DFT results

formula	symmetry	case	theory	result	experiment
orthorhombic magnesium silver hydride Mg2AgH5	Cmcm	-	DFT-HSE06	calculated band gap 1.99 eV	-
AlInSi2S6	P312	-	DFT (LDA)	volume 19.8 Å³/atom	-
monoclinic C7H12Cl6N6O6	C2	at 3 GPa	r2SCAN+D3(BJ)	lattice constant a 16.07 Å; lattice constant b 8.365 Å; lattice constant c 5.735 Å; density 2.118 g/cm³; mean distance to the nearest neighbour 1.234 Å; shortest distance from C to its first shell of neighbours 1.236 Å	C7H12Cl6N6O6 (C2): a = 17.865, b = 8.465, c = 6.117 Å (single crystal, 295 K, single-crystal X-ray diffraction, on the paper's own axes)
monoclinic ytterbium ruthenium oxide YbRu2O4	P2/m	-	DFT-r2SCAN	formation energy -1.52 eV/atom	-